Calculated properties

At the PBE+D4 level, BN (boron nitride) in F-43m ((001) plane strained biaxially by +1%) (remark: without LO-TO splitting) shows a highest-frequency Γ mode without LO–TO splitting of 1033 cm-1. Experimentally, unstrained BN (zinc blende, F-43m) has a highest zone-centre phonon of 1055 cm⁻¹ (UV Raman).

According to DFT-PBEsol, HfAl2 in Fd-3m (remark: without LO-TO splitting) has a highest-frequency Γ mode without LO–TO splitting of 501 cm-1.